Simulation summary

When tetragonal PbGeTi$_2$O$_6$ (I4mm, no. 107) (biaxial ε$_∥$ = -1%, (001) plane) is calculated with PET-OMat-S (machine-learned potential), the mean atomic volume is 14.0 Å3/atom.
When In3Ga2N3As2 (Imm2) is calculated with PET-OMAD-S (machine-learned potential), the mean atomic volume is 17.8 Å3/atom.
When monoclinic ordered Sn$_{0.4375}$Ge$_{0.1875}$Si$_{0.375}$ (Pm, no. 6) (biaxial ε$_∥$ = -1.5%, (010) plane) is calculated with r²SCAN, the mean atomic volume is 26.2 Å3/atom.
We ran PBEsol on cubic LuYOsAu (F$\bar{4}$3m, no. 216) and found that its mean atomic volume is 19.8 Å3/atom.
When TlVSi2O6 (C2/c) is calculated with PBE+U, the mean atomic volume is 12.4 Å3/atom.
We ran rigid-ion Morse (force field) on SnGeSi2O8 (Pm) (-1.5% biaxial strain in the (100) plane) and found that its mean atomic volume is 9.3 Å3/atom.
When tetragonal Fe$_2$OSe (P4/mmm, no. 123) is calculated with LDA (remark: not the ground state), the mean atomic volume is 12.3 Å3/atom.
We ran PET-OMat-S (machine-learned potential) on trigonal ordered Mg$_{0.5}$Cd$_{0.5}$Se (P3m1, no. 156) (ordered P3m1 structure with 25% unlike-atom pairs) and found that its mean atomic volume is 28.4 Å3/atom.
When monoclinic InGa$_5$PAs$_5$ (Cm, no. 8) (biaxial ε$_∥$ = +3%, (010) plane) is calculated with PBE+D3(BJ), the mean atomic volume is 24.8 Å3/atom.
We ran MACE-MPA-0 (machine-learned potential) on orthorhombic HCrO$_2$ (Cmcm, no. 63) and found that its mean atomic volume is 8.7 Å3/atom. In experiments on HCrO2 (Pmn21), the volume is 7.82 Å³/atom (diffraction).
When alpha-titanium (P6$_3$/mmc, no. 194) is calculated with GFN1-xTB (tight binding), the mean atomic volume is 18.3 Å3/atom. Experimentally, Ti (P63/mmc) has a volume of 17.66 Å³/atom (diffraction).
When cubic cobalt monosilicide (CoSi) (Fm$\bar{3}$m, no. 225) is calculated with PBEsol, the mean atomic volume is 12.2 Å3/atom.